With DFT (r2SCAN), we obtain for substitutional Pt on the Cu site (PtCu) in θ-Al$_{2}$Cu (I4/mcm, tetragonal) (with 12.5% platinum) a D(E) averaged from about 0.4 eV below to about 0.4 eV above E$_{F}$ of 0.337 states/eV per atom.
Calculations on monoclinic ordered Ge$_{0.5}$Sn$_{0.5}$Si$_{2}$N$_{4}$ (Pm, monoclinic) with MACE-MPA-0 (machine-learned potential) yield a bulk modulus B$_{0}$ of 167 GPa.
Calculations on the (100) surface of BaCuRuAs2 (I-4m2) (6.2 Å film) with DFT-PBE yield an E$_{surf}$ of 0.69 J/m2.
Calculations on the (11-20) surface of CuFeOSe (P3m1) (3.5 Å film) with DFT-PBE (remark: not the ground state) yield a work function Φ of 5.25 eV.
With DFT-PBEsol, we obtain for tetragonal CaMnFeAs$_{2}$ (I$\bar{4}$m2, tetragonal) a D(E) averaged from about 0.2 eV below to about 0.2 eV above E$_{F}$ of 0.670 states/eV per atom, a spin polarization near E$_{F}$ of -41.72 % and a maximum atom-resolved spin moment of 2.162 μB.
Calculations on cubic perovskite BaNbO$_{3}$ with DFT-PBEsol yield an average volume per atom of 13.5 Å^3/atom. In the lab, it shows a volume of 13.18 Å³/atom (diffraction).
With PBE0@PBE, we obtain for a (0 0 1) slab of rutile GeO$_{2}$ (8.7 Å thick) a computed VBM–CBM gap of 3.05 eV. When bulk GeO2 (rutile, P42/mnm) is measured, the band gap is 4.68 eV.
With DFT-PBEsol, we obtain for monoclinic AlBP$_{2}$ (Cm, monoclinic) a DOS at the Fermi level of 0.173 states/eV per atom.
With r2SCAN+rVV10, we obtain for neutral F at an interstitial site (F$_{i}$) in rhombohedral Li$_{2}$MgMn$_{3}$O$_{8}$ (R$\bar{3}$m, rhombohedral) (calculated in a cell of 28 atoms) a computed largest spacing between adjacent energy levels near the Fermi level of 1.802 eV and a computed energy gap between occupied and unoccupied states of 0.000 eV.
With MACE-MPA-0+D3(BJ) (machine-learned potential), we obtain for substitutional Sn on the Ga site (SnGa) in rhombohedral ordered In$_{0.5}$Ga$_{0.5}$N (R3m, rhombohedral) (on 1 of 7 sublattice sites) a substitutional energy of 1.04 eV.
With PBEsol+D3, we obtain for monoclinic SnPb$_{5}$C$_{2}$Ge$_{4}$ (C2, monoclinic) a D(E) averaged from about 0.4 eV below to about 0.4 eV above E$_{F}$ of 0.260 states/eV per atom.
Calculations on the (010) surface of In3GaN4 (Cm) (5.2 Å film) with DFT (r2SCAN) (remark: doubtful: it includes the strain energy of another functional's geometry) yield an E$_{surf}$ of 1.55 J/m2.
With PET-MAD-S 1.6 (machine-learned potential), we obtain for substitutional Mo on the Ta site (MoTa) (site 2 of 2) in hexagonal Ta$_{3}$WN$_{4}$ (P$\bar{6}$m2, hexagonal) (on 1 of 12 sublattice sites) a substitutional energy of 1.75 eV.
With DFT (LDA), we obtain for the (11-20) surface of GaAl2As2Sb (P3m1) (8.3 Å film) (remark: doubtful: it includes the strain energy of another functional's geometry) an E$_{surf}$ of 0.72 J/m2.
Calculations on trigonal Pb$_{3}$Sn$_{2}$GeP$_{6}$ (P31m, trigonal) with PBEsol0 (remark: doubtful: it includes the strain energy of another functional's geometry) yield an enthalpy of mixing ΔH$_{mix}$ from the P3m1 end members PbSnP$_{2}$ and PbGeP$_{2}$ of -4.475 meV/atom.
With GFN1-xTB (tight binding), we obtain for substitutional As on the Se site (AsSe) (site 2 of 4) in trigonal WSSe (P3m1, trigonal) (with 25% arsenic) a computed largest spacing between adjacent energy levels near the Fermi level of 0.528 eV and a computed energy gap between occupied and unoccupied states of 0.000 eV. Experimentally, WSSe (P3m1) has an optical gap of 1.84 eV (film, 1 layer, photoluminescence band centre).
Calculations on the (100) surface of TiVO4 (I-4m2) (5.7 Å film) with DFT-PBEsol yield a magnetization M of 0.13 μ_B/atom.
With rSCAN, we obtain for the (11-20) surface of wurtzite AlSb (P63mc) (10.9 Å film) an E$_{surf}$ of 0.58 J/m2.
Calculations on Al2InNP2 (Pm) with DFT (r2SCAN) yield a mean shortest distance from In to any other atom of 2.215 angstrom and a mean shortest distance from Al to any other atom of 2.042 angstrom.
With optB88-vdW, we obtain for a (0 1 0) slab of orthorhombic La$_{2}$PtAu (Amm2, orthorhombic) (5.9 Å thick) a work function Φ of 2.61 eV.
Calculations on HfPtSi (Pnma) with PET-OMat-S (machine-learned potential) yield an enthalpy of formation of -1.10 eV atom⁻¹.
With DFT-PBE, we obtain for substitutional Bi on the Mn site (BiMn) in rhombohedral MnS (R$\bar{3}$m, rhombohedral) (on 1 of 14 sublattice sites) a lattice constant a of 3.680 angstrom, a length of lattice vector c of 8.942 angstrom, an average distance from the impurity site to the 6 nearest atoms of 2.768 angstrom and a relative change in volume per atom of 3.271 %.
With r2SCAN+D3(BJ), we obtain for a sheet of orthorhombic Sb2Se3 (Pnma) (2 layers) a conduction band minimum below the vacuum level of 4.19 eV. As measured, Sb2Se3 (Pnma) has an electron affinity of 4.15 eV.
With PET-OMAD-S (machine-learned potential), we obtain for a free-standing 2D crystal of Mo$_{3}$Se$_{5}$S (remark: doubtful: the cell and its end members may not have kept one structure) an enthalpy of mixing from the two-dimensional end members MoSe$_{2}$ and MoS$_{2}$ of the same structure type of -0.620 meV/atom.